Computed values

1. Hf2CN (P4/nmm, no. 129), (100) facet, d_slab = 9.7 Å: DFT-r2SCAN density of states within about 0.2 eV of the Fermi level 0.368 states/eV per atom
2. PdFeSb4 (P21/c, no. 14), (001) facet, d_slab = 6.4 Å: PBEsol+DMFT largest lasting moment of a d shell in the paramagnet 0.763 μB, largest instantaneous moment of a d shell 1.879 μB, mass enhancement of the quasiparticles 1.640
3. AlGaAsSb (Cm, no. 8), (010) facet, d_slab = 10.6 Å: DFT (LDA) work function 4.63 eV
4. ZnMgCu4Au2 (C222, no. 21): PET-MAD-S 1.6 (machine-learned potential) energy of formation -0.17 eV per atom
5. MgPt2Al (I4/mmm), (100) surface, 8.2 Å film: DFT (LDA) theoretical band gap 0.00 eV
6. Zn2CdMgSe4 (Cm, no. 8), (010) facet, d_slab = 10.3 Å: DFT-PBEsol electron affinity 4.00 eV
7. Ag2HgGeSOTe2 (P1): DFT-PBEsol mean distance from O to its 4 nearest neighbours 2.256 Å
8. Cd3Mg2S4Te (R3m, no. 160), neutral interstitial magnesium, supercell of 40 atoms: DFT-HSE06 theoretical widest gap near the Fermi level 1.776 eV, theoretical gap between filled and empty levels 0.000 eV
9. GeBi4Te7 (P-3m1, no. 164), niobium on the bismuth site (site 2 of 2), 1/12 substitution: TASK theoretical widest gap near the Fermi level 0.210 eV, theoretical gap between filled and empty levels 0.000 eV [experiment: undoped GeBi4Te7 (P-3m1): band gap = 0.21 eV (powder, temperature dependence of resistivity in the intrinsic region)]
10. Au2LaGe2 (I4/mmm, no. 139): DFT-r2SCAN lattice constant a 4.465 Å, lattice constant c 10.51 Å [experiment: a = 4.422, c = 10.45 Å (ThCr2Si2-type tetragonal, 300 K, powder XRD)]
11. In3Zn8Ca3 (C2/m, no. 12), cadmium on the indium site (8-fold site), 1/6 substitution: DFT-PBEsol substitution energy 0.08 eV
12. Ra2TeH2, thin (101)-oriented layer, about 8 Å thick, orientation given in the ordered crystal's axes, with iodine in place of the outermost hydrogen: DFT-PBEsol ionization potential 4.20 eV
13. AlCu2Pt (F-43m, no. 216), (110) facet, d_slab = 8.4 Å: DFT-PBEsol (remark: doubtful) density of states within about 0.2 eV of the Fermi level 0.294 states/eV per atom
14. Y4Zn3In (R-3m), neutral He interstitial, 32-atom cell: DFT-r2SCAN density of states within about 0.4 eV of the Fermi level 0.643 states/eV per atom
15. Pd2Pt5Mg (I4/mmm, no. 139), (100) facet, d_slab = 9.7 Å: DFT-HSE06 (remark: doubtful: it includes the strain energy of another functional's geometry) surface energy 1.93 J/m²
16. BaInP (Pnma), (100) surface, 3.8 Å film: DFT-r2SCAN mean distance to the nearest neighbour 2.633 Å, distance between the film's outermost nuclei 2.260 Å, shortest distance between two atoms 2.429 Å
17. Rb2CdFCl3 (Immm), (100) surface, 11.1 Å film: r2SCAN+D3(BJ)-ATM ionization potential 6.27 eV
18. In4AuBa2Ge3 (C222, no. 21), gallium on the germanium site (4-fold site), 1/9 substitution: DFT-HSE06 substitution energy -0.30 eV
19. Ir3La8 (R-3, no. 148), (0001) facet, d_slab = 12.2 Å: DFT-r2SCAN work function 2.52 eV
20. Ni2CoIrSc4 (R-3m, no. 166), (11-20) facet, d_slab = 6.6 Å: DFT-r2SCAN mean distance to the nearest neighbour 2.633 Å, distance between the film's outermost nuclei 4.526 Å, shortest distance between two atoms 2.532 Å
21. HfSc2Ba3O9 (P-3m1, no. 164): DFT-PBEsol density of states within about 0.4 eV of the Fermi level 0.806 states/eV per atom
22. anatase (titanium dioxide), arsenic on the oxygen site, 1/20 substitution: DFT-HSE06 lattice constant c 9.731 Å, mean distance from the doped site to its 3 nearest neighbours 2.431 Å, change in volume per atom 6.409 %
23. TiSn2Pt2Se10 (P3m1), neutral Li interstitial, 45-atom cell, from the pure elements: DFT-PBEsol (remark: doubtful: it includes the strain energy of another functional's geometry) defect formation energy -1.61 eV
24. SrMgZnGa2 (I-4m2), Al substituting for Ga, 25% Al: DFT-PBEsol density of states within about 0.4 eV of the Fermi level 0.430 states/eV per atom
25. Ga3In5As3Sb5 (Cm, no. 8), neutral indium vacancy defect (site 4 of 5), pure-element reservoirs, 32-atom supercell: vdW-DF-cx (remark: doubtful: it includes the strain energy of another functional's geometry) defect formation energy 1.61 eV
26. MnHf2B2 (P4/mbm, no. 127), (101) facet, d_slab = 5.8 Å: DFT-HSE06 theoretical band gap 0.00 eV
27. BaNiF4 (Cmc21), (010) surface, 14.4 Å film: DFT-r2SCAN net moment 0.33 μB per atom
28. PtNi8 (I4/mmm), (101) surface, 12.8 Å film: DFT-HSE06 (remark: doubtful: the cells may be in different spin or electronic states, so their differences needn't come from the stated change) net moment 0.89 μB per atom
29. MgSn7O8 (I4mm), Al substituting for Sn (site 4 of 7), 1 in 14: r2SCAN+D3(BJ)+SOC (remark: doubtful) substitution energy -1.32 eV
30. TiHfSe4 (Imma, no. 74), (110) facet, d_slab = 7.7 Å: DFT-r2SCAN electron affinity 5.31 eV
31. Hf5CN4 (C2/m), (100) surface, 9.2 Å film: HSEsol work function 4.08 eV
32. Mg3CdZn2S6 (Cm), Na substituting for Mg (site 1 of 3), 1 in 9: DFT (LDA) (remark: doubtful: it includes the strain energy of another functional's geometry) substitution energy 2.68 eV